We ran r2SCAN meta-GGA on Ir3O8 [R-3] and found that its net moment is 0.0 μB/atom.
When silver metaborate [No. 14] is calculated with HSE06 hybrid DFT, the computed least direct gap is 3.11 eV.
We ran r2SCAN meta-GGA on lacunar spinel GaV4Se8 [F-43m] and found that its volume is 20 Å³/atom. Experiment gives it a volume of 20.02 Å³/atom (diffraction).
We ran r²SCAN+rVV10 on tantalum disulphide [No. 186] and found that its density is 6.89 g/cm³, its energy above competing phases is 26 meV/atom, its cohesive energy is 6.01 eV/atom and its states at Fermi level is 0.48 per eV per atom. Measurements on TaS2 (hexagonal) find a density of 6.86 g/cm³ (298 K). Measurements on TaS2 (phase not stated) find a cohesive energy of 5.87 eV per atom.